Computed values

| Crystal | Symmetry | Case | Theory | Result | experimental value |
|---|---|---|---|---|---|
| Sr2Pd2Pt2P3 | I-4m2 | - | PBEsol, at 300 K with vibrations | volume at 300 K with vibrations by PBEsol 18.62 Å³ per atom | - |
| Fe3Rh2Ge | P-3m1 | - | r²SCAN+rVV10 | highest plasma frequency of any direction 4.92 eV; excess of the majority spin's squared plasma frequency over the minority's 17.2 eV² | - |
| SnSiO4 | I41/amd | - | r²SCAN, averaged at 300 K | mean hole mass 2.43 mₑ | - |
| Nb7B4C4 | Immm | - | r²SCAN+rVV10 | density 7.55 g/cm³; energy above competing phases -23 meV/atom; cohesive energy 7.68 eV/atom; states at Fermi level 0.19 per eV per atom | - |
| BiNbO4 | I41/a | - | DFT-r2SCAN | hole mass in the heaviest direction 7.77 mₑ; holes' distance to the next band at their edge 0.34 eV; electrons' least distance to the next band, among the states near their edge 0.22 eV; holes' least distance to the next band, among the states near their edge 0.00 eV | - |
| ZrGeH | Cmcm | - | DFT-r2SCAN | energy of formation -0.5 eV/atom | - |
| LaRuGeSi2 | I4mm | - | PBEsol, at 300 K with vibrations | volume at 300 K with vibrations by PBEsol 18.44 Å³ per atom | - |
| WTc4 | I4/m | - | DFT (LDA) | depth of absorption at 30.4 nm by TDDFT 10.9 nm; depth of absorption at 58.4 nm by TDDFT 4.5 nm; reflectance at 30.4 nm by TDDFT 1.27 %; reflectance at 58.4 nm by TDDFT 44.8 % | - |
| CdGe5Te6 | R3m | nonmagnetic calculation | r²SCAN+rVV10 | density 6.12 g/cm³; cohesive energy 3.15 eV/atom | - |
| CaPbClF3 | P4/nmm | - | G0W0 with the Bethe-Salpeter equation (from r²SCAN) | energy of the lowest direct exciton by G0W0 and the Bethe-Salpeter equation 5.81 eV; theoretical binding energy of the exciton that the optical gap counts 0.56 eV | - |
| In2TeSe2 | R3m | - | DFT-HSE06 | theoretical band gap 1.6 eV | - |
| Ta6InGa | Pm-3 | - | DFT-r2SCAN | net moment 0.0 μB/atom | - |
| Pt3Sn2Te2 | P-3m1 | - | r²SCAN+rVV10 | width of the hyperbolic range of photon energy 0.00 eV; chroma C* 3; lightness L* 77; redness a* 3; yellowness b* 1; least plasma energy over polarisations 3.46 eV | - |
| HfTiCl4 | Cm | - | r²SCAN+D4 | density 5.00 g/cm³; energy above competing phases 22 meV/atom | - |
| Zn2Pt3O8 | C2/m | - | DFT-r2SCAN | volume 12 Å³/atom | - |
| CsGaI4 | I-42m | - | r²SCAN+rVV10 | energy of formation -1.0 eV/atom | - |
| NaSH | Imm2 | - | r²SCAN+rVV10 | energy of formation -0.8 eV/atom | NaSH (R-3m): formation enthalpy -56.5 kcal/mol (298 K) |
| Pt3Pb7 | Im-3m | - | DFT-r2SCAN | energy of formation -0.2 eV/atom | - |
| LaInS2 | R-3m | - | optB86b-vdW | volume 28 Å³/atom | - |
| HgV2O6 | C2/m | - | DFT-HSE06 | theoretical band gap 3.2 eV | - |
| wurtzite LiF | P63mc | - | r²SCAN+rVV10 | lowest optical vibration at Γ 152 cm⁻¹; highest vibration at Γ, with the longitudinal shift 699 cm⁻¹ | - |
| B2 YbAg | - | - | DFT-PBEsol | product of λ and the phonons' mean square energy 15 meV²; logarithmic mean energy of the phonons that couple 7.6 meV | - |
| BaZnOS | Cmcm | - | DFT-HSE06 | theoretical band gap 3.4 eV | band gap 3.9 eV (powder, diffuse reflectance) |
| Cu2SiS3 | Imm2 | - | r²SCAN, from the elastic constants | longitudinal sound speed of a polycrystal 5.92 km/s; shear sound speed of a polycrystal 3.10 km/s; Debye temperature from the elastic constants 394 K | - |